Calculated properties

r²SCAN, Reuss's bound at 300 K predicts that C15 ZrCr2 [#227] has a compression modulus of 80 GPa. As measured, it has a bulk modulus of 162 GPa (C15).
AM05 gives antifluorite magnesium silicide a compression modulus of 55 GPa. Experimentally, it has a bulk modulus of 55 GPa.
BLYP predicts that perovskite potassium zinc fluoride has a compression modulus of 66 GPa. As measured, it has a bulk modulus of 79.97 GPa (perovskite, 295 K, adiabatic, ultrasonic pulse).
vdW-DF-cx gives xenotime thulium phosphate a compression modulus of 160 GPa. As measured, it has a bulk modulus of 135 GPa (zircon, high-pressure powder XRD).
B3LYP gives chalcopyrite silver gallium sulfide a compression modulus of 57 GPa. In the lab, it shows a bulk modulus of 66.8 GPa.
rev-vdW-DF2 gives NaCl-type cesium hydride a compression modulus of 10 GPa. In experiments on it, the bulk modulus is 8 GPa (NaCl structure).
RPA predicts that hexagonal titanium silicon carbide (Ti3SiC2) [#194] (on the r2SCAN structure) has a compression modulus of 188 GPa. In experiments on it, the bulk modulus is 185.6 GPa.
r²SCAN+D4, Reuss's bound, as under hydrostatic pressure predicts that ferroelectric sodium nitrite has a compression modulus of 30 GPa. Measurements on it find a bulk modulus of 21.9 GPa (single crystal, diamond-anvil single-crystal XRD).